Calculated properties

Formula, Space group, measured, Functional, Volume [A^3/atom]
BiNbO4 (bismuth orthoniobate), Cmc2_1, BiNbO4 (P-1): volume 13.55 Å³/atom (diffraction), HSE06, 14
SbB5O8F2, Cmc2_1, -, r2SCAN, 10
CsCl-type CsAu, Pm-3m, "volume 38.60 Å³/atom (293 K, diffraction)", HSE06, 42
ZrGeSb, P4/nmm, -, r2SCAN, 21
Tc3Sb4As3, Im-3m, -, r2SCAN, 20
Cs2Au2P2S6, C2/m, -, r2SCAN+rVV10, 27
RhBi2, P2_1/c, volume 24.14 Å³/atom (diffraction), r2SCAN, 25
La2PBr2, P-3m1, -, r2SCAN+rVV10, 31